2H delafossite YCuO2, ε_biax = +1% in the (0001) plane
functional: DFT-r2SCAN
lattice constant a: 3.568 Å
lattice constant c: 11.26 Å
density: 4.935 g/cm³
mean distance to the nearest neighbour: 1.928 Å
shortest distance from O to its first shell of neighbours: 1.807 Å
longest distance from O to its first shell of neighbours: 1.807 Å
experiment: unstrained YCuO2 (P63/mmc): a = 3.522, c = 11.42 Å (powder)

marcasite iron ditelluride (Pnnm)
functional: DFT-r2SCAN
lattice constant a: 5.243 Å
lattice constant b: 6.241 Å
lattice constant c: 3.877 Å
density: 8.142 g/cm³
mean distance to the nearest neighbour: 2.552 Å
shortest distance from Te to its first shell of neighbours: 2.552 Å
experiment: a = 5.26 Å (ε, oP6, on the paper's own axes), density = 8.094 g/cm³ (frohbergite, X-ray)

tetragonal MgFePt2 (P4/mmm)
functional: DFT-r2SCAN
lattice constant a: 2.853 Å
lattice constant c: 7.234 Å
density: 13.27 g/cm³
mean distance to the nearest neighbour: 2.682 Å
shortest distance from Mg to its first shell of neighbours: 2.765 Å
longest distance from Mg to its first shell of neighbours: 2.853 Å

tetragonal BaAu2O4 (I4_1/a), -1.2% uniaxial strain parallel to [001]
functional: DFT-r2SCAN
lattice constant a: 6.508 Å
lattice constant c: 10.15 Å
density: 9.201 g/cm³
mean distance to the nearest neighbour: 2.107 Å
shortest distance from Ba to its first shell of neighbours: 2.744 Å
longest distance from Ba to its first shell of neighbours: 2.789 Å
experiment: unstrained BaAu2O4 (I41/a): a = 6.43 Å (single crystal, single-crystal X-ray diffraction)